Simulation summary

| formula | symmetry | case | method | remark | result | experiment |
|---|---|---|---|---|---|---|
| ordered BiBr2I0.5Cl0.5 | Cm | - | MACE-MPA-0+D3(BJ) (machine-learned potential) | - | isotropic shear modulus μ (Hill approximation) 5.41 GPa; Hill Young's modulus EH 13.62 GPa; VRH Poisson's ratio 0.260 | - |
| KSeAsS | Cc | - | MACE-MPA-0 (machine-learned potential) | - | atomic volume 33.8 Å³ per atom | - |
| Ba2ScO3F | P4/nmm | - | PET-OMat-S (machine-learned potential) | - | minimum optical phonon frequency ω_min at the Γ point (imaginary modes negative) 42.17 1/cm | - |
| KAg3SnSe4 | P-43m | - | r2SCAN meta-GGA | - | hole conductivity effective mass (directional harmonic mean) 0.788 m_0 | - |
| Ta5Cr | C2/m | uniaxially strained by +2% along [001], zero transverse strain | DFT (PBEsol) | - | electronic DOS in a window of about ±0.2 eV centered on the Fermi energy 1.229 states/eV per atom; E_strained − E_unstrained 6.029 meV per atom; stress along the uniaxial loading direction (positive for tension) 5.593 GPa | - |
| Ag5H4F | R-3m | - | mTASK | - | effective mass of electrons 0.14 m_0 | - |
| SrGaSi | P-6m2 | - | AM05 | - | atomic volume 23.3 Å³ per atom | - |
| L12 Mn3Ge | - | uniaxially strained by +1.2% along [001] | WC | - | electronic DOS in a window of about ±0.2 eV centered on the Fermi energy 1.167 states/eV per atom; mean carrier speed at the Fermi energy 1.361 10⁵ m/s; spin polarization near the Fermi level -53.93 %; largest local magnetic moment (spin contribution) 2.342 Bohr magnetons | unstrained Mn3Ge (Pm-3m): ordered moment 0.87 μB (powder, for Mn, saturation magnetisation per Mn) |
| CuPt4 | I4/m | biaxially strained by +1.6% in the (001) plane, cell otherwise fixed | r2SCAN meta-GGA | - | electronic DOS in a window of about ±0.2 eV centered on the Fermi energy 1.196 states/eV per atom; E_strained − E_unstrained 11.48 meV per atom; mean in-plane stress (negative in compression) 7.417 GPa | - |
| NaMgAsO4 | I-4 | pressurized to 10 GPa | MACE-MPA-0 (machine-learned potential) | - | atomic volume 13.2 Å³ per atom | - |
| ZnGa2SnN4 | Pmm2 | - | r2SCAN meta-GGA | doubtful: the gap is so narrow that the bands may be inverted | effective mass of electrons 0.08 m_0 | - |
| RbAuC2 | P4/mmm | uniaxially strained by -4.5% along [001], zero transverse strain | WC | - | E_strained − E_unstrained 80.94 meV per atom; stress along the uniaxial loading direction (positive for tension) -24.32 GPa | - |